Formula & Symmetry & System & Method & Result & experiment \\
\hline
B1 Be2 F2 K1 O3 & #155 & under an applied pressure of 20 GPa & DFT-LDA & mean atomic volume 7.8 Å³ per atom & B1 Be2 F2 K1 O3 (R32) at ambient pressure: volume 11.78 Å³/atom (diffraction) \\
cubic perovskite rubidium niobate & - & - & HSE & calculated smallest direct gap 3.000 eV & - \\
lead(II) oxide & - & free-standing 2D crystal & WC & calculated smallest direct gap 2.696 eV & - \\
ordered SnS$_{1.75}$Se$_{0.25}$ & #6 & under uniaxial strain of -3% in the [100] direction & PBE+D3(BJ) & lattice parameter along the a axis 6.193 Å; lattice parameter b 3.719 Å; lattice parameter c 11.79 Å; ρ 4.758 g/cm³; average nearest-neighbor distance 2.559 Å; shortest Sn–neighbor distance in the first coordination shell 2.545 Å & - \\